Simulation summary

* chromium monoboride, (001) thin film, ≈9 Å thick, Cr → Nb substitution at the outermost Cr sites: r2SCAN meta-GGA work function 3.70 eV
* trigonal Nb<sub>2</sub>CN(10-10) (P-3m1), 5.2 Å thick: DFT (PBE) work function 3.46 eV
* orthorhombic zirconium digermanide(001) (Cmcm), 9.4 Å thick: DFT (PBE) work function 4.14 eV
* rock-salt cadmium(II) telluride(110) (Fm-3m), 6.4 Å thick: DFT-LDA work function 5.08 eV; vs experiment: CdTe (F-43m): work function 5.5 eV (p-type)
* C49 TiSi2 (Cmcm), (001) surface, 3.6 Å film: DFT (PBEsol) work function 4.34 eV; vs experiment: TiSi2 (Fddd): work function 4 eV (approximate mid-value of reported values)
* cubic palladium diselenide(001), 12.5 Å thick: PBE+rVV10L work function 4.98 eV; vs experiment: PdSe2 (puckered pentagonal layered, Pbca): work function 4.88 eV (film, 20 layers, Kelvin probe force microscopy)
* rhombohedral Al<sub>2</sub>CS(11-20) (R3m), 3.4 Å thick: DFT (PBE) work function 4.65 eV
* YCl (R-3m), sheet, 3 layers: rev-vdW-DF2 work function 4.97 eV
* ScRu, (110) thin film, ≈9 Å thick, Sc → Nb substitution at the outermost Sc sites: r2SCAN meta-GGA work function 4.60 eV
* CaBi2 (Cmcm), (001) surface, 11.3 Å film: DFT-LDA work function 4.09 eV
* monoclinic MoReS<sub>4</sub> (Cm), freestanding sheet, number of layers: 2: PBE+D3(BJ) work function 4.39 eV
* PdPtTe2 (C2/m), (001) surface, 20.3 Å film: DFT (PBEsol) work function 4.71 eV
* Fe3Sn (Fm-3m), (110) surface, 4.2 Å film: DFT (PBEsol) work function 4.65 eV
* monoclinic Ni<sub>2</sub>PI(010) (Cm), 5.6 Å thick: DFT (PBE) work function 4.86 eV
* cubic VPt<sub>3</sub>(111) (Pm-3m), 13.6 Å thick: DFT (PBEsol) work function 5.36 eV
* ScS, (110) film, about 11 Å thick, with Lu for the outermost Sc: DFT (PBEsol) work function 3.10 eV